Simulation summary

When Ge3Cl8 (No. 219) (2 GPa) is calculated with r2SCAN+D3(BJ), the direction-averaged hole mass m_h (harmonic mean) is 4.092 m_e.
When TaSrH7 (No. 11) (6 GPa) is calculated with GGA-PBEsol, the direction-averaged hole mass m_h (harmonic mean) is 0.516 m_e.
We ran GGA-PBEsol on Ba2SnTe3 (C2/c) (+0.75% biaxial strain in the (001) plane) (remark: doubtful) and found that its direction-averaged hole mass m_h (harmonic mean) is 1.054 m_e.
When TlKO (No. 12) (under uniaxial strain of +1.6% in the [100] direction) is calculated with GLLB-SC, the direction-averaged hole mass m_h (harmonic mean) is 1.800 m_e.
When AuLiH2S2 (No. 6) is calculated with optB86b-vdW, the direction-averaged hole mass m_h (harmonic mean) is 0.373 m_e.
When Mg2SiS4 (No. 164) is calculated with TASK, the direction-averaged hole mass m_h (harmonic mean) is 2.685 m_e.
When ordered Cd0.6Zn0.4Se0.6Te0.4 (No. 8) is calculated with GGA-PBEsol, the direction-averaged hole mass m_h (harmonic mean) is 0.160 m_e.
When Cd3S2Se (No. 160) is calculated with rev-vdW-DF2, the direction-averaged hole mass m_h (harmonic mean) is 0.238 m_e.
We ran r2SCAN+rVV10 on SnPt3S8 (C2/m) (+1.2% biaxial strain in the (100) plane) and found that its direction-averaged hole mass m_h (harmonic mean) is 1.149 m_e, its strain-induced change in total energy is 3.495 meV/atom and its average in-plane stress (σ_xx + σ_yy)/2 (tensile > 0) is 2.350 GPa.
We ran r²SCAN on Rb8SeSTe2 (P2/m) (remark: doubtful) and found that its direction-averaged hole mass m_h (harmonic mean) is 2.756 m_e.
We ran GGA-PBEsol on CdMnMg2SeTe3 (No. 6) (remark: not the ground state) and found that its direction-averaged hole mass m_h (harmonic mean) is 0.399 m_e and its largest single-site spin moment (m_max) is 4.116 μB.
When CrScNa2O4 (No. 10) is calculated with r²SCAN, the direction-averaged hole mass m_h (harmonic mean) is 2.512 m_e and the largest single-site spin moment (m_max) is 2.865 μB.
We ran GGA-PBEsol on potassium hexafluoroantimonate (No. 148) (remark: doubtful) and found that its direction-averaged hole mass m_h (harmonic mean) is 7.888 m_e.
When C7H10NO5P (No. 2) (2 GPa) is calculated with rVV10, the direction-averaged hole mass m_h (harmonic mean) is 2.084 m_e.
When Al3ScC3 (No. 194) is calculated with SCAN+rVV10 (remark: doubtful: the gap is so narrow that the bands may be inverted), the direction-averaged hole mass m_h (harmonic mean) is 0.321 m_e.
We ran TASK on Cd5BeTe6 (No. 156) and found that its direction-averaged hole mass m_h (harmonic mean) is 0.357 m_e.
When RbCdCO3H (No. 187) is calculated with r²SCAN (remark: doubtful), the direction-averaged hole mass m_h (harmonic mean) is 3.895 m_e.
We ran GGA-PBEsol on K2MnS2 (Ibam) (-0.75% uniaxial strain along [100]) and found that its direction-averaged hole mass m_h (harmonic mean) is 0.959 m_e, its largest single-site spin moment (m_max) is 4.057 μB, its strain-induced change in total energy is 0.162 meV/atom and its uniaxial normal stress (compression negative) is -0.172 GPa. As measured, unstrained K2MnS2 (orthorhombic K2MnS2 type, Ibam) has an ordered moment of 2.279 μB (single crystal, for Mn, 4 K, single-crystal neutron diffraction).
We ran r²SCAN on ordered AlP0.25As0.25Sb0.5 (No. 8) (under uniaxial strain of -1.5% in the [001] direction) and found that its direction-averaged hole mass m_h (harmonic mean) is 0.257 m_e, its strain-induced change in total energy is 1.842 meV/atom and its uniaxial normal stress (compression negative) is -1.544 GPa.
When InAl3SbAs3 (P3m1) is calculated with r²SCAN, the direction-averaged hole mass m_h (harmonic mean) is 0.248 m_e, the arithmetic mean of the Voigt and Reuss shear moduli is 35.70 GPa, the E_Hill is 90.46 GPa, the elastic stiffness c11 is 115.8 GPa and the elastic stiffness c12 is 43.21 GPa.
We ran GLLB-SC on CsO2Cl (Cmcm) (+1.5% biaxial strain in the (100) plane) (remark: doubtful: the differences between the cells may be largely numerical noise or rounding) and found that its direction-averaged hole mass m_h (harmonic mean) is 3.388 m_e.
When SnCs2Cl5Br (No. 107) (using the Cs2GeCl5Br cell parameters) is calculated with HSE (remark: doubtful), the direction-averaged hole mass m_h (harmonic mean) is 1.478 m_e.
When ZrMgTe2 (No. 194) (2 GPa) is calculated with MS2 (remark: doubtful: the gap is so narrow that the bands may be inverted), the direction-averaged hole mass m_h (harmonic mean) is 0.612 m_e.
When Zn2PbCs2S4 (No. 12) ((001) plane strained biaxially by +1.6%, remaining dimensions unchanged) is calculated with GGA-PBEsol, the direction-averaged hole mass m_h (harmonic mean) is 1.174 m_e, the median optical excitation energy is 4.972 eV, the strain-induced change in total energy is 2.868 meV/atom and the average in-plane stress (σ_xx + σ_yy)/2 (tensile > 0) is 1.154 GPa.
We ran DFT-LDA on ZnCaPH (No. 186) and found that its direction-averaged hole mass m_h (harmonic mean) is 0.379 m_e.
When chalcopyrite silver gallium sulfide (No. 122) is calculated with mBEEF, the direction-averaged hole mass m_h (harmonic mean) is 0.630 m_e and the median optical excitation energy is 6.271 eV.
When Al5GaP4As2 (No. 8) (-1% biaxial strain parallel to (001)) is calculated with r²SCAN, the direction-averaged hole mass m_h (harmonic mean) is 0.386 m_e, the strain-induced change in total energy is 2.145 meV/atom and the average in-plane stress (σ_xx + σ_yy)/2 (tensile > 0) is -1.627 GPa.
When TiRb2ClBr5 (No. 107) is calculated with r²SCAN (remark: doubtful), the direction-averaged hole mass m_h (harmonic mean) is 1.149 m_e.
When B5SbAs4 (No. 160) is calculated with GGA-PBEsol, the direction-averaged hole mass m_h (harmonic mean) is 0.276 m_e.
When spinel magnesium orthogermanate is calculated with WC (remark: doubtful), the direction-averaged hole mass m_h (harmonic mean) is 0.878 m_e.
We ran GGA-PBEsol on ordered Mg0.2Zn0.8Se0.8Te0.2 (No. 44) (-3.6% biaxial strain parallel to (001)) (remark: doubtful) and found that its direction-averaged hole mass m_h (harmonic mean) is 0.499 m_e.
We ran rev-vdW-DF2 on potassium oxide (No. 166) (remark: doubtful) and found that its direction-averaged hole mass m_h (harmonic mean) is 6.986 m_e.